Simulation summary

We ran GGA-PBEsol on Ta<sub>5</sub>MoSi<sub>2</sub> (P-4m2, tetragonal) and found that its heat of formation is -0.35 eV/atom.
We ran SCAN on Al<sub>4</sub>PBiSb<sub>2</sub> (I-42m, tetragonal) and found that its conduction-band effective mass is 0.28 m₀.
When ZrPt<sub>2</sub>S<sub>3</sub>Se<sub>3</sub> (P3m1, trigonal) is calculated with rVV10, the heat of formation is -0.71 eV/atom.
We ran PBEsol+D3(BJ) on CaLaGa4 (F-43m) (on the lattice of CaLaAl4) and found that its calculated band gap is 0.00 eV.
We ran r²SCAN on FePt<sub>2</sub>Pd (Pmmm, orthorhombic) and found that its volume is 14.6 Å3/atom.
When BaAgCl<sub>6</sub> (R-3m, rhombohedral) is calculated with HSE (remark: doubtful: it includes the strain energy of another functional's geometry), the heat of formation is -0.94 eV/atom.
We ran GGA-PBEsol on zircon-type LuVO<sub>4</sub> and found that its incompressibility is 147 GPa. In the lab, it shows a bulk modulus of 147 GPa (powder, high-pressure X-ray diffraction in methanol-ethanol).
When Y<sub>2</sub>CoCu (P4/mmm, tetragonal) is calculated with SevenNet-l3i5 (machine-learned potential) (remark: not the ground state), the incompressibility is 82 GPa.